First-principles data

We ran r2SCAN+D4 on SrCa$_4$O$_5$ (C2/m, no. 12) (+0.8% (001) biaxial strain) and found that its mean electronic relative permittivity is 3.523 and its long-wavelength refractive index (mean over directions) is 1.877.
When NaAgC2 (P4/mmm) is calculated with r2SCAN, the mean electronic relative permittivity is 3.882 and the long-wavelength refractive index (mean over directions) is 1.970.
When LiNbIrIn (F$\bar{4}$3m, no. 216) is calculated with PBEsol (remark: doubtful), the mean electronic relative permittivity is 25.20 and the long-wavelength refractive index (mean over directions) is 5.020.
When NaK$_2$I$_3$ (C2/m, no. 12) is calculated with PBEsol, the mean electronic relative permittivity is 3.120 and the long-wavelength refractive index (mean over directions) is 1.766.
We ran PBEsol on NaLi$_2$O$_3$ (R32, no. 155) and found that its mean electronic relative permittivity is 2.821, its long-wavelength refractive index (mean over directions) is 1.680 and its birefringence (extraordinary less ordinary index) is 0.259.
When NaTlSe$_3$ (Cm, no. 8) is calculated with PBEsol (remark: doubtful), the mean electronic relative permittivity is 15.50 and the long-wavelength refractive index (mean over directions) is 3.937.
When CsK2Cu3As2 (R-3m) (at 4 GPa) is calculated with EV93 (remark: doubtful), the mean electronic relative permittivity is 8.270 and the long-wavelength refractive index (mean over directions) is 2.876.
When CaGaTaO5 (C2/c) is calculated with r2SCAN, the mean electronic relative permittivity is 3.888 and the long-wavelength refractive index (mean over directions) is 1.972.
When BeCdGeO4 (I-4) is calculated with r2SCAN, the mean electronic relative permittivity is 3.353, the long-wavelength refractive index (mean over directions) is 1.831 and the birefringence (extraordinary less ordinary index) is -0.043.
When SrTiO$_3$ (strontium titanium oxide) (P2$_1$/m, no. 11) is calculated with r2SCAN+D3(BJ)-ATM, the mean electronic relative permittivity is 3.350 and the long-wavelength refractive index (mean over directions) is 1.830. Experiment gives SrTiO3 (Pm-3m) an electronic permittivity of 6.2 (from n squared) and a refractive index of 2.4254 (at 560 nm, 293 K).
We ran PBEsol on Ba$_4$SnSiSe$_8$ (Pm, no. 6) (using the Ba$_4$SnSiS$_8$ cell parameters) (remark: doubtful) and found that its mean electronic relative permittivity is 7.132 and its long-wavelength refractive index (mean over directions) is 2.671.
We ran PBEsol on CsLaZnTe$_3$ (Cmcm, no. 63) and found that its mean electronic relative permittivity is 6.586 and its long-wavelength refractive index (mean over directions) is 2.566.
When chalcopyrite MgSiAs2 (I-42d) (+1.8% shear strain between [001] and [100]) is calculated with PBEsol (remark: doubtful), the mean electronic relative permittivity is 10.28 and the long-wavelength refractive index (mean over directions) is 3.207.
When Ba$_4$SrO$_5$ (I4/m, no. 87) (applied [110]–[001] shear of +2.25%) is calculated with AK13, the mean electronic relative permittivity is 3.648 and the long-wavelength refractive index (mean over directions) is 1.910.
We ran PBEsol on RbCuCl$_2$ (C2/m, no. 12) and found that its mean electronic relative permittivity is 2.235 and its long-wavelength refractive index (mean over directions) is 1.495.
When CsPdI$_3$ (C2/m, no. 12) is calculated with PBEsol (remark: doubtful), the mean electronic relative permittivity is 5.278 and the long-wavelength refractive index (mean over directions) is 2.297.
When ringwoodite (dimagnesium silicate) is calculated with PBEsol, the mean electronic relative permittivity is 3.112, the long-wavelength refractive index (mean over directions) is 1.764 and the birefringence (extraordinary less ordinary index) is 0.000. Experimentally, Mg2SiO4 (forsterite, Pnma) has a size of the birefringence of 0.035 (at 589 nm). Experimentally, Mg2SiO4 (olivine) has a refractive index of 1.651 (at 589 nm, mean index).
When SrAs$_2$Se$_2$S$_2$ (P1, no. 1) is calculated with r2SCAN+D3(BJ)-ATM, the mean electronic relative permittivity is 6.668 and the long-wavelength refractive index (mean over directions) is 2.582.
When TaAlSeCl$_4$ (C2, no. 5) is calculated with r2SCAN (remark: doubtful), the mean electronic relative permittivity is 5.091 and the long-wavelength refractive index (mean over directions) is 2.256.
We ran PBEsol on Li$_2$Zn$_2$AsP (Cm, no. 8) (remark: doubtful) and found that its mean electronic relative permittivity is 12.66 and its long-wavelength refractive index (mean over directions) is 3.558.
We ran EV93 on Ga2TaAsO8 (Cmmm) (-3.6% biaxial strain in the (010) plane) and found that its mean electronic relative permittivity is 4.371 and its long-wavelength refractive index (mean over directions) is 2.091.
We ran r2SCAN on Ca$_2$SiSe$_5$ (Cm, no. 8) (remark: doubtful) and found that its mean electronic relative permittivity is 6.308 and its long-wavelength refractive index (mean over directions) is 2.511.
When brownmillerite Sr2In2O5 (Ima2) (+1% uniaxial strain along [001]) is calculated with PBEsol (remark: doubtful), the mean electronic relative permittivity is 4.325 and the long-wavelength refractive index (mean over directions) is 2.080.
We ran r2SCAN+D3(BJ)-ATM on BiTaO$_4$ (bismuth orthotantalate) (Pnc2, no. 30) and found that its mean electronic relative permittivity is 5.482 and its long-wavelength refractive index (mean over directions) is 2.341.